Calculated properties

Task: estimate the SevenNet-0 (machine-learned potential) result for rhombohedral Ir₃RuO₈ (R3̄, rhombohedral).
Answer: B0 271 GPa

Task: estimate the PET-OMAD-S (machine-learned potential) result for monoclinic Sn₃Si₅ (C2/c, monoclinic).
Answer: B0 63 GPa

Task: estimate the PBE result for NbN (Fm-3m).
Answer: B0 310 GPa
As measured, it has a bulk modulus of 292 GPa (single crystal, from measured single-crystal elastic constants).

Task: estimate the GFN1-xTB (tight binding) result for alpha-Sn (Fd-3m).
Answer: B0 59 GPa
When Sn (Fd-3m) is measured, the bulk modulus is 42.6 GPa (α (diamond cubic)).

Task: estimate the PBEsol result for cubic AlCsS₂ (Fd3̄m, cubic).
Answer: B0 40 GPa

Task: estimate the LDA result for trigonal Zn₂CdSe₃ (P3m1, trigonal).
Answer: B0 65 GPa

Q: What does MACE-MPA-0 (machine-learned potential) give for PbScO3 (Pm-3m)?
A: The B0 is 124 GPa.

Q: What does PET-OMat-S (machine-learned potential) give for rhombohedral NiCoRu₂Si₈ (R3m, rhombohedral)?
A: The B0 is 156 GPa.

Q: What does PBEsol give for InAl3Sb2As2 (Amm2)?
A: The B0 is 58 GPa.

Task: estimate the PET-OMAD-S (machine-learned potential) result for MgAu2SnSe4 (C2/m).
Answer: B0 53 GPa

Q: What does PET-MAD-S 1.6 (machine-learned potential) give for monoclinic In₂Cu₂SeS₃ (C2, monoclinic)?
A: The B0 is 67 GPa.

Task: estimate the PBE result for tetragonal ScAsO₄ (scandium arsenate) (I4̄, tetragonal).
Answer: B0 13 GPa

Task: estimate the PBE result for NaCl-type tin monosulfide.
Answer: B0 56 GPa
In experiments on SnS (Pnma), the bulk modulus is 36.6 GPa (synchrotron powder XRD under pressure).

Task: estimate the PET-MAD-S 1.6 (machine-learned potential) result for rock-salt lead selenide (Fm3̄m, cubic).
Answer: B0 48 GPa
Measurements on PbSe (Fm-3m) find a bulk modulus of 50 GPa.

Task: estimate the MACE-MPA-0 (machine-learned potential) result for cubic In₄PN₃ (P4̄3m, cubic).
Answer: B0 108 GPa

Q: What does PBEsol give for tetragonal Ga₃P₂As (I4̄m2, tetragonal)?
A: The B0 is 80 GPa.